Cu(IO$_3$)$_2$ (#4)
functional: r2SCAN+U
average volume per atom: 14.7 Å3/atom

Nb$_4$ZnSi(310) surface (#124)
functional: r2SCAN meta-GGA
E$_{vac}$ − E$_F$: 3.85 eV

Nb$_{15}$IrC$_8$ (#8)
functional: r2SCAN meta-GGA
average volume per atom: 13.9 Å3/atom

Rh$_3$BiH (#221)
functional: r2SCAN meta-GGA
volumetric mass density: 13.05 g/cm³
energy above the convex hull of competing phases: 0 meV atom⁻¹
cohesive energy: 4.27 eV atom⁻¹
density of states at the Fermi energy: 0.61 per eV per atom

KCu3S2 (C2/m)
functional: HSE06 hybrid DFT
calculated minimum direct band gap: 1.62 eV
lab value: band gap 1.46 eV (powder, UV-vis absorption)

Pd12InBi3 (P4/mmm), (114) surface
functional: r2SCAN meta-GGA
surface energy σ: 0.99 J/m2

Sr4MoO6 (R-3c)
functional: HSE06 hybrid DFT
calculated minimum direct band gap: 1.79 eV
calculated E$_g$^SOC: 1.77 eV

Ti$_2$CN(110) surface (#123)
functional: DFT (PBEsol)
E$_{vac}$ − E$_F$: 3.59 eV

CdZn$_7$Ti$_8$N$_{16}$ (#1)
functional: r2SCANh
calculated band gap: 3.37 eV

Ta$_2$MoS$_6$(001) surface (#8)
functional: r2SCAN+rVV10
surface energy σ: 0.20 J/m2

KAg$_2$SbS$_4$(001) surface (#121)
functional: r2SCAN meta-GGA
VBM depth below vacuum: 5.48 eV

Lu$_{17}$Al$_6$CrO$_{36}$(01-1) surface (#1)
functional: r2SCAN meta-GGA
remark: may be polar
surface energy σ: 1.85 J/m2

Cd4TeSe3 (I-42m), (001) surface
functional: r2SCAN meta-GGA
surface energy σ: 0.43 J/m2

La$_{11}$Au$_{12}$SnBi$_{16}$ (#81)
functional: HSEsol
enthalpy of formation: -0.88 eV atom⁻¹

Zr4Re2N (Fd-3m)
functional: r2SCAN meta-GGA
magnetic moment: 0.00 μB/atom

chalcopyrite LiInTe$_2$
functional: r2SCAN meta-GGA
enthalpy of formation: -0.78 eV atom⁻¹

InGaTe$_3$(010) surface (#9)
functional: the study of adsorption in HSE06 (starting from r2SCAN's structures)
HSE06 adsorption energy of CO: -0.21 eV

Li3GdI3Br3 (R3)
functional: an estimate of Ce³⁺'s light (r2SCAN+U ΔSCF and a learned potential's force constants, scaled to measurement)
predicted energy of the 5d–4f luminescence of Ce³⁺: 3.19 eV

HfZrN2 (R-3m), interstitial B
functional: r2SCAN meta-GGA
net cell magnetic moment change ΔM for one added B atom: 0.00 Bohr magnetons

Bi4GeSe7 (P-3m1), interstitial Cu
functional: the study of a defect (r2SCAN+rVV10, against HSE06's band edges)
mid-gap defect formation energy in the most favourable chemical-potential limit: 0.39 eV
interstitial formation energy at mid-gap (elemental reference): 0.24 eV

full-Heusler Co$_2$MnGe, point defect $\mathrm{v_{Co}}^{0}$, in the cobalt-rich limit
functional: r2SCAN meta-GGA
E$_{form}$: 1.17 eV

Zn$_8$Ti$_7$GeN$_{16}$ (#1)
functional: r2SCANh
magnetic moment: 0.00 μB/atom

MgGa2Se4 (R-3m), (0001) surface
functional: r2SCAN+rVV10
VBM depth below vacuum: 5.28 eV

BeCu4Tm (R3m, #160)
functional: r2SCAN meta-GGA
volumetric mass density: 9.09 g/cm³
energy above the convex hull of competing phases: 15 meV atom⁻¹
density of states at the Fermi energy: 0.39 per eV per atom

ZnHfN$_2$ (#156), point defect $\mathrm{v_{N}}^{0}$, in the nitrogen-rich limit
functional: r2SCAN meta-GGA
E$_{form}$: 3.48 eV

Sr3MgZr4(AsO4)8 (Cm), (20-1) surface
functional: DFT (PBEsol)
surface energy σ: 0.57 J/m2

LaScSi3 (Cmcm), (111) surface
functional: r2SCAN+rVV10
E$_{vac}$ − E$_F$: 3.73 eV

FeVO4 (Cmcm)
functional: r2SCAN meta-GGA
maximum atomic magnetic moment μ$_{max}$: 3.86 Bohr magnetons
magnetization: 0.00 T
ferromagnetic stabilization energy relative to the lowest competing magnetic order: -46 meV per magnetic atom
lab value: FeVO4 (P-1): ordered moment 4.51 μB (for Fe, the largest of three sites, along the ellipse's major axis, at 2 K, by neutron diffraction)

NaCu6O8 (Fm-3m), (111) surface
functional: r2SCAN meta-GGA
energy of oxygen adsorption with the regularized-restored SCAN (r²SCAN) functional: 3.09 eV
ΔE_OH* (r2SCAN): 0.93 eV
r²SCAN adsorption energy difference ΔE_O − ΔE_OH: 2.15 eV

PS (#60), scheme: MBD-FI, parts: layers
functional: HSE06 without dispersion (on r2SCAN+D4's structures)
HSE06 exfoliation energy without dispersion correction: -1.2 meV/Å^2

Ag$_2$ZnSiTe$_4$ (#82)
functional: the study of doping limits (r2SCAN+rVV10, against HSE06's band edges)
n-type pinning energy below the CBM: 1.00 eV
p-type doping limit above the VBM: 0.02 eV

ScNb$_2$Si$_2$ (#127)
functional: r2SCAN meta-GGA
compression modulus: 165 GPa